| Compound | Symmetry | Case | Functional | Remark | Result | measured |
|---|---|---|---|---|---|---|
| CoPt3 | Pm-3m | - | EAM (force field) | - | mean atomic volume 13.9 Å3/atom | volume = 14.06 Å³/atom (diffraction) |
| Ba2O8SrV2 | R-3m | - | PBEsol | - | conduction-band effective mass 1.83 m_0 | - |
| silver aluminium sulfide (AgAlS2) | P3m1 | -3% biaxial strain in the (0001) plane | WC | - | calculated electronic band gap 1.53 eV | unstrained AgAlS2 (I-42d): band gap = 3.13 eV (single crystal, room-temperature gap) |
| O6P2Pd | Pmna | - | vdW-DF2 | - | calculated electronic band gap 1.46 eV | - |
| Au2CaPt | P4/mmm | - | r2SCAN | - | lowest zone-center optical phonon frequency (negative if imaginary) 91.25 cm^-1 | - |
| Au2InSbSn | P3m1 | - | rVV10 | - | ΔEf -0.10 eV atom⁻¹ | - |
| As5In6Sb | Cm | - | BEEF-vdW | - | DOS within ~0.4 eV of EF 0.120 states/eV per atom | - |
| AuSr2 | I4/mmm | - | SevenNet-l3i5 (machine-learned potential) | - | ΔEf -0.55 eV atom⁻¹ | - |
| AsB2P | Cm | - | LDA | - | mixing enthalpy with respect to P63mc BP and P63mc BAs 14.30 meV atom⁻¹ | - |
| Mg2Cd3S3Te2 | R3m | -1.6% uniaxial strain along [11-20] | PET-OMat-S+D3(BJ) (machine-learned potential) | without LO-TO splitting | ω_max(Γ) 371 cm^-1 | - |
| GaN2Zr | C2/m | - | PBEsol | doubtful: the k-mesh, or the interpolation on it, may be too coarse | maximum zone-centre phonon frequency ω_max of the modelled cell 585.9 cm^-1 | - |
| AlInN3Sc | P3m1 | -1% biaxial strain in the (0001) plane | HSE06 | - | calculated electronic band gap 2.83 eV | - |
| manganese disulfide (MnS2) | R-3m | +2.4% biaxial strain in the (0001) plane | N12 | - | magnetic moment 0.99 μ_B/atom | - |
| FO3SeY | P2_1/m | -0.75% uniaxial strain along [100] | r2SCAN+D3(BJ)-ATM | - | mean atomic volume 16.5 Å3/atom | - |
| TiZr3Pd2 | P4mm | - | HSE06 | - | calculated electronic band gap 0.00 eV | - |
| InGa3NP2As | Pmm2 | +3% biaxial strain in the (001) plane | r2SCAN | without LO-TO splitting | ω_max(Γ) 544 cm^-1 | - |